| compound | symmetry | functional | result | experiment |
|---|---|---|---|---|
| CsZnGaF6 | Imma | HSE06 | theoretical energy gap 6.49 eV | - |
| alpha-zirconium | - | r2SCAN | average volume per atom 23.5 A^3/atom | volume = 23.28 Å³/atom (diffraction) |
| BaCoMnOSe₂ | P2₁/m, monoclinic | HSE06 | theoretical energy gap 2.92 eV | - |
| rock-salt potassium fluoride | - | DD-r²SCANH | theoretical energy gap 12.25 eV | band gap = 10.8 eV |
| BiCdO₂Br | Cmcm, orthorhombic | r²SCANh | net magnetization 0.00 Bohr magnetons per atom | - |
| NbIBr3 | Immm | r²SCAN+rVV10 | ΔHf -0.94 eV/atom | - |
| Cs3Au3Sb2 | Cmce | HSE06 with spin-orbit coupling | offset of the lowest direct bandgap above the fundamental bandgap (HSE06 hybrid functional with spin–orbit interaction) 0.00 eV; HSE06 band gap reduction due to spin-orbit coupling 0.07 eV | - |
| K₂Ni₃As₄ (potassium nickel arsenide) | Fmmm, orthorhombic | PBE | ΔHf -0.31 eV/atom | - |